DFT results

Q: What does r²SCAN+rVV10 give for 1T-CoTe$_2$?
A: The shear modulus is 25 GPa and the Young's modulus is 65 GPa.

Task: estimate the r²SCAN+rVV10 result for AgMgAuSiTe$_4$ in I-4.
Answer: shear modulus 15 GPa and Young's modulus 41 GPa

Task: estimate the r²SCAN result for LiSc$_2$CoC$_4$ in Immm.
Answer: volume 10.5 Å³ per atom

Q: What does r²SCAN give for LiRu2Ir2Pd in P4/mmm?
A: The net moment is 0.00 μB per atom.

Q: What does r²SCAN give for ScTiNbB$_6$ in P-6m2?
A: The shear modulus is 253 GPa and the Young's modulus is 568 GPa.

Q: What does HSE give for Rb$_6$NaYZr$_2$As$_6$ in Ibam?
A: The theoretical band gap is 1.45 eV.

Q: What does r²SCAN give for Y$_4$SbTe$_3$ in Pm-3m?
A: The net moment is 0.00 μB per atom.

Q: What does r²SCAN give for Mg$_5$Tl$_2$Ga in I4/mcm?
A: The width of the hyperbolic range of photon energy is 0.00 eV, the chroma C* is 1, the lightness L* is 92, the redness a* is 0.00, the yellowness b* is 1 and the least plasma energy over polarisations is 5.27 eV.

Q: What does HSE give for MoO$_3$ in R3c?
A: The theoretical least direct gap is 3.88 eV.
In the lab, MoO3 (orthorhombic alpha-MoO3, Pnma) shows a smallest direct gap of 3.2 eV (nanostructure, diffuse reflectance spectroscopy).

Task: estimate the r²SCAN+rVV10 result for ScHf$_3$Zr$_2$CuTe$_2$ in Pnma.
Answer: shear modulus 39 GPa and Young's modulus 105 GPa

Task: estimate the r²SCAN result for epsilon-NiIn in P6/mmm.
Answer: energy of formation -0.22 eV per atom
In experiments on it, the formation enthalpy is -47.35 kJ/mol (298.15 K, experimental value quoted from Schmid).

Task: estimate the r²SCAN+U result for Zn$_4$MnO$_5$ in I-4.
Answer: density 5.44 g/cm³ and energy above competing phases 19 meV/atom

Q: What does r²SCAN give for VN in I4/mmm?
A: The energy of formation is -1.22 eV per atom.
Measurements on VN (Fm-3m) find a formation enthalpy of -217.9 kJ/mol (298 K, Kubaschewski thermochemical tables).

Task: estimate the r²SCAN result for the (0001) surface plane of Ho$_6$WN$_6$F$_6$ in R-3.
Answer: surface energy 0.95 J/m²

Q: What does r²SCAN give for CoZn$_3$ in P-6m2 (remark: the magnetic order is undecided)?
A: The net moment is 0.00 μB per atom.

Q: What does Boltzmann equation in r²SCAN+rVV10 give for HgZnTe$_2$ in I-42d (temperature: 300)?
A: The mean lattice thermal conductivity in r2SCAN with dispersion forces at 300 K is 1.05 W/(m K), the lattice thermal conductivity in its worst direction at 300 K by the Boltzmann equation in r2SCAN is 1.01 W/(m K), the ratio of the best direction's lattice thermal conductivity to the worst's at 300 K by the Boltzmann equation in r2SCAN is 1.11, the mean width of the phonons, as a share of their frequency, at 300 K by the Boltzmann equation in r2SCAN is 4.10 % and the share of the lattice thermal conductivity that is tunnelling between modes at 300 K by the Boltzmann equation in r2SCAN is 8.00 %.

Task: estimate the r²SCAN result for LiAuTl in P6$_3$/mmc.
Answer: volume 20.3 Å³ per atom

Q: What does phonons at Γ and the response to a field (r²SCAN) give for Ag$_4$CdSi$_2$Te$_7$ in C2 (temperature: 600, bands: hse06, carriers: holes, doping: 19)?
A: The static permittivity, as AMSET was given it is 12.4 and the polar phonon's effective energy is 17 meV.

Q: What does r²SCAN+rVV10 give for the (10-11) surface plane of Ba$_4$PdAs$_2$ in R-3m?
A: The surface energy is 0.56 J/m².

Task: estimate the r²SCAN result for Ag$_2$AuGe in Pmm2.
Answer: energy of formation 0.12 eV per atom

Task: estimate the r²SCAN result for DyNiGa$_4$ in Cmcm.
Answer: density 8.29 g/cm³, energy above competing phases 0 meV/atom and states at Fermi level 0.29 per eV per atom

Q: What does r²SCAN give for HfNbN$_2$ in R-3m?
A: The volume is 11.2 Å³ per atom.

Task: estimate the r²SCAN+rVV10 result for MgBi$_2$ in I4$_1$22.
Answer: energy of formation -0.11 eV per atom

Q: What does GGA-PBEsol give for MnIrP$_8$ in P-1?
A: The volume is 14.7 Å³ per atom.

Q: What does strained cells' levels (r²SCAN, without spin-orbit coupling) give for Zn2GeAs2I2 in P-4m2 (temperature: 600, bands: hse06, carriers: electrons, doping: 19)?
A: The electrons' deformation potential is 3.4 eV.

Q: What does Eliashberg theory (on r²SCAN's linear response, with PBEsol's spin-orbit correction) give for Sc$_2$Hf$_3$N$_4$ in P-3m1?
A: The product of λ and the phonons' mean square energy in r2SCAN, with any correction for spin-orbit coupling is 565 meV² and the logarithmic mean energy of the phonons that couple in r2SCAN, with any correction for spin-orbit coupling is 23.8 meV.

Q: What does r²SCAN give for GaAl$_2$BO$_6$ in Pnma?
A: The bulk modulus is 227 GPa.

Task: estimate the r²SCAN result for RuSi$_7$ in R-3.
Answer: volume 16.0 Å³ per atom

Task: estimate the r²SCAN result for Sr2FeMoO6 in I4/m.
Answer: least plasma energy over polarisations 2.84 eV, ratio of the second-greatest to the greatest of the three principal plasma energies 0.98, share of sunlight that a flat surface absorbs 73 %, transmittance of daylight through a film 10 nm thick 90 %, plasmonic quality −ε1/ε2 at 633 nm 0.00 and reflectance at 633 nm 10 %

Q: What does r²SCAN+rVV10 give for Ta$_3$Te$_4$ in P6$_3$/m?
A: The shear modulus is 44 GPa and the Young's modulus is 110 GPa.

Task: estimate the r²SCAN result for the (10-10) surface plane of Si$_5$C$_6$ in R-3c.
Answer: surface energy 2.49 J/m²

Q: What does Boltzmann equation in PET-MAD, on a structure that the potential relaxed and DFT didn't, with Sb's mass set to 180.9 give for AlSbO$_4$ in I4$_1$md (temperature: 300, mass of: Sb, mass: 180.9)?
A: The share of the lattice thermal conductivity that is tunnelling between modes at 300 K by the Boltzmann equation in a learned potential, with one element's mass changed is 1.80 %, the share of the heat-carrying phonons' scattering that is by four-phonon collisions at 300 K by the Boltzmann equation in a learned potential, with one element's mass changed is 1.8 %, the free path beyond which half of the heat is carried at 300 K by the Boltzmann equation in a learned potential, with one element's mass changed is 99.3 nm, the lattice thermal conductivity along a at 300 K by the Boltzmann equation in a learned potential, with one element's mass changed is 23.29 W/(m K), the lattice thermal conductivity along b at 300 K by the Boltzmann equation in a learned potential, with one element's mass changed is 23.29 W/(m K) and the lattice thermal conductivity along c at 300 K by the Boltzmann equation in a learned potential, with one element's mass changed is 30.98 W/(m K).